We ran WC on the (11-20) surface plane of Pd2AuSn2 in P3m1, no. 156 (6.7 Å slab) (remark: doubtful: it includes the strain energy of another functional's geometry) and found that its surface energy is 1.03 J/m2.
When the (001) surface plane of SrSi2 in P4_132, no. 213 (6.5 Å slab) is calculated with HSE (remark: doubtful), the work function is 3.48 eV.
When a sheet of Sb2SeTe2 in R3m, no. 160 (2 layers thick) is calculated with PBE+D4 (remark: doubtful), the electron affinity is 4.90 eV.
We ran r²SCAN on Na5Cd2As3 in I4/mmm, no. 139 and found that its lattice constant a is 4.684 Å and its lattice constant c is 21.39 Å.
We ran PBE+D3 on the (100) surface plane of alpha-CdSO4 in Pmn2_1, no. 31 (9.8 Å slab) (remark: doubtful: it includes the strain energy of another functional's geometry) and found that its surface energy is 0.53 J/m2.
We ran GGA-PBE on the neutral point defect Si(Fe) in Co2FeSi in Fm-3m, no. 225 (supercell of 32 atoms) and found that its net spin moment of the cell is 39.65 μB and its largest spin moment on one atom is 2.807 μB.
We ran LDA on BiTeI in P3m1, no. 156 and found that its hole mass (harmonic mean over directions) is 0.527 m_e.
We ran HSE on SrLi4CTe in R3m, no. 160 and found that its calculated band gap is 0.45 eV.
We ran GGA-PBEsol on the (100) surface plane of In3N2As in Imm2, no. 44 (5.6 Å slab) and found that its mean distance to the nearest neighbour is 2.189 Å, its distance between the film's outermost nuclei is 4.809 Å and its shortest distance between two atoms is 2.068 Å.
When HfTiGe2O8 in Immm, no. 71 is calculated with GGA-PBE, the mean distance from Hf to its 6 nearest neighbours is 2.069 Å.
We ran HSE on ordered PdAs1.5P0.5 in P1, no. 1 and found that its calculated band gap is 0.92 eV.
When the point defect In(Zn) in CuZnO2 in R3m, no. 160 (14.3% In doping) is calculated with r²SCAN, the lattice constant a is 3.227 Å, the lattice constant c is 15.81 Å, the mean distance from the doped site to its 4 nearest neighbours is 2.068 Å and the change in volume per atom is 2.748 %.
We ran r2SCAN+D3(BJ) on a sheet of 1T-TaS2 (4 layers thick) and found that its density of states within about 0.2 eV of the Fermi level is 0.510 states/eV per atom.
We ran r²SCAN on B substituting for C (site 6 of 6) in MoSi5C6 in Cm (1 in 18) and found that its density of states within about 0.4 eV of the Fermi level is 0.202 states/eV per atom.
We ran LAK on the neutral point defect Al(Ni) (12-fold site) in BeNi3Al2 in Cmmm, no. 65 (24-atom host supercell, chemical potentials taken from the elemental phases) (remark: doubtful: it includes the strain energy of another functional's geometry) and found that its formation energy is 1.00 eV.
When Co3Se4 in C2/m is calculated with GGA-PBEsol, the lattice constant a is 11.53 Å, the lattice constant b is 3.518 Å, the lattice constant c is 6.051 Å, the density is 7.643 g/cm³, the mean distance to the nearest neighbour is 2.344 Å and the β of the conventional cell is 119.3 °. As measured, Co3Se4 (C2/m) has a = 12.1, b = 3.57, c = 6.18 Å (powder, diffraction, on the paper's own axes). As measured, Co3Se4 (bornhardtite, Fd-3m) has a density of 6.17 g/cm³.